With PET-OMAD-S+D3(BJ) (machine-learned potential), we obtain for monoclinic Be2F3I (space group Cm) (+0.5% uniaxial strain along [010]) a volume of 18.4 Å^3/atom.

Calculations on trigonal lead cadmium zinc selenide (Pb2CdZnSe4) (space group P3m1) with PET-MAD-S 1.6 (machine-learned potential) yield a volume of 31.6 Å^3/atom.

With PET-OMAD-S+D3(BJ) (machine-learned potential), we obtain for rhombohedral W2S3Se (space group R3m) (R3m order with 20% unlike pairs) a volume of 17.0 Å^3/atom.

With PBEsol, we obtain for Rb2SiH6 (space group Fm-3m) a volume of 14.0 Å^3/atom.

With SevenNet-0 (machine-learned potential), we obtain for rhombohedral indium aluminum antimonide (In6AlSb7) (space group R3m) (-1.5% uniaxial strain along [1-100]) a volume of 35.4 Å^3/atom.

Calculations on cubic RhNi7 intermetallic (space group Fm-3m) with PET-OMat-S (machine-learned potential) yield a volume of 11.3 Å^3/atom.

With r2SCAN, we obtain for rhombohedral copper chromium telluride (CuCrTe2) (space group R-3m) a volume of 27.5 Å^3/atom.

With PET-MAD-S 1.6 (machine-learned potential), we obtain for Si (space group Ia-3) (+1.2% uniaxial strain along [001]) a volume of 18.5 Å^3/atom. Experiment gives unstrained Si (Ia-3) a volume of 18.26 Å³/atom (diffraction).

With r2SCAN, we obtain for orthorhombic PtSeO4 (space group Cmcm) (at 5 GPa) a volume of 11.4 Å^3/atom.

With r2SCAN, we obtain for cubic Mg6Si2NF (space group Fm-3m) a volume of 15.5 Å^3/atom.

Calculations on monoclinic ZrO2 (space group P21/c) with PET-OMat-S (machine-learned potential) yield a volume of 12.0 Å^3/atom. In the lab, it shows a volume of 11.74 Å³/atom (diffraction).

With r2SCAN, we obtain for tetragonal MnCo2Tl3 intermetallic (space group P4/mmm) a volume of 18.2 Å^3/atom.